## cobalt monophosphide (001) surface [Pnma], 13.7 Å slab
DFT (PBE) results
DOS within ~0.2 eV of EF: 0.435 states/eV per atom

## KNaH2S2 [Pm], point defect Vac_{H} (q = 0) (site 2 of 2), 36-atom supercell, referenced to the pure elements
DFT-LDA results
remark: doubtful: it includes the strain energy of another functional's geometry
E_form: 1.82 eV

## sodium chloride (110) surface, 14.1 Å slab
PBE0@PBE results
electron affinity χ: 1.34 eV
lab value: NaCl (rock salt, Fm-3m): electron affinity 0.5 eV (single crystal, from lowering of Na work function at Na colloids in NaCl, photoconductivity versus photoemission threshold)

## Li2Au3Sn (010) surface [C2/m], 8.4 Å slab
DFT (PBE) results
nearest-neighbor distance averaged over all atoms: 2.759 Å
distance between the top and bottom atomic planes of the slab: 6.617 Å
shortest nearest-neighbor distance: 2.720 Å

## FeCo4 (110) surface [I4/mmm], 3.5 Å slab
revPBE results
DOS within ~0.2 eV of EF: 1.180 states/eV per atom
spin polarization around the Fermi energy: -74.92 %
largest atomic spin magnetic moment: 2.994 Bohr magnetons

## CdZn2Te3 [Cm], point defect Zn_{Cd} (q = 0) (site 1 of 2), 36-atom host supercell
DFT (PBE) results
computed widest gap in the density of states around EF: 0.780 eV
computed occupied-unoccupied gap: 0.780 eV

## BiVS2Se2 [Pm], sheet, 1 layer
vdW-DF-C09 results
remark: doubtful
DOS within ~0.2 eV of EF: 0.258 states/eV per atom

## Mg4SiGe (101) surface [P4/mmm], 14.5 Å slab
MACE-MPA-0+D3(BJ) (machine-learned potential) results
surface energy per unit area: 0.92 J/m^2

## tungsten monoboride [C2/c], point defect Vac_{W} (q = 0), 32-atom host supercell
DFT (r2SCAN) results
average displacement of first-nearest-neighbor atoms away from the defect site: -0.065 Å
greatest distance moved by any host atom: 0.117 Å

## GaBSb2 (11-20) surface [R3m], 6.0 Å slab
DFT (PBEsol) results
remark: doubtful
DOS within ~0.2 eV of EF: 0.110 states/eV per atom

## GaAlB2N4 [P3m1], (11-20) surface, 5.7 Å film
PBE0@PBE results
computed VBM–CBM gap: 4.05 eV

## Sr [Fm-3m]
DFT (PBE) results
Poisson's ratio (Voigt–Reuss–Hill average): 0.282
vL (polycrystal): 2.752 km s⁻¹
transverse sound velocity vt of the polycrystalline aggregate: 1.515 km s⁻¹
θD from elastic constants: 132.4 K
lab value: Poisson's ratio 0.284, longitudinal speed of sound 2780 m/s (293 K), transverse speed of sound 1520 m/s, Debye temperature 147 K (compiled low-temperature limit)